With r2SCAN+rVV10, we obtain for the (121) surface plane of AlSbO₄ (aluminium antimonate) (Pna2₁) (remark: may be polar) a surface energy σ of 1.98 J m-2. With r²SCAN, we obtain for Ni4B3 (C2/c) (slab: large) (remark: −1.15 eV and −1.49 eV on other faces) an adsorption energy E_ads of Cl at the r2SCAN level of -1.46 eV. With HSE, we obtain for BaMg₃Al₂Si₂O₁₀F₂ (P1̄) a calculated E_g^dir of 7.01 eV. Calculations on LiCd₄Zn₆InS₁₂ (P2/m) with r2SCAN+rVV10 yield an atomic volume of 21.6 Å^3/atom. With the study of doping limits (r2SCAN+rVV10, against HSE06's band edges), we obtain for 3C-carborundum a p-type pinning energy relative to the VBM of -0.62 eV and an n-type doping limit (E_CBM − E_F) of -2.37 eV. With r2SCAN+D4, we obtain for YGaSe₂ (R3̄m) an atomic volume of 27.1 Å^3/atom. Calculations on hydrogen in an interstitial position in GaAsSe (R3̄m) with r2SCAN+rVV10, against HSE06's band edges yield a donor transition level below the conduction band minimum of 0.78 eV, an acceptor ionisation energy (E_A − E_V) of 0.18 eV, an ionisation energy of the defect's deepest level with respect to the closer band edge of 0.18 eV and a H⁺ interstitial formation energy at the valence band edge of 1.48 eV. With r²SCAN, we obtain for Sr₂₉La₂O₃₂ (I4/mmm) a formation energy per atom of -3.01 eV per atom. With DFT-LDA, we obtain for Dy₂O₃ (dysprosium sesquioxide) (Ia3̄) a bulk elastic modulus of 167 GPa. When it is measured, the bulk modulus is 144 GPa (powder, sonic resonance). With r²SCAN, we obtain for the (211) surface plane of Ca₁₂IrPb₄ (Im3̄m) a surface energy σ of 0.61 J m-2. Calculations on B₂PoF₆ (P3₁) with r2SCAN+rVV10 yield a formation energy per atom of -2.63 eV per atom. Calculations on the (101̄0) surface plane of wadeite-type Rb₂TiSi₃O₉ with r²SCAN yield a surface energy σ of 0.92 J m-2.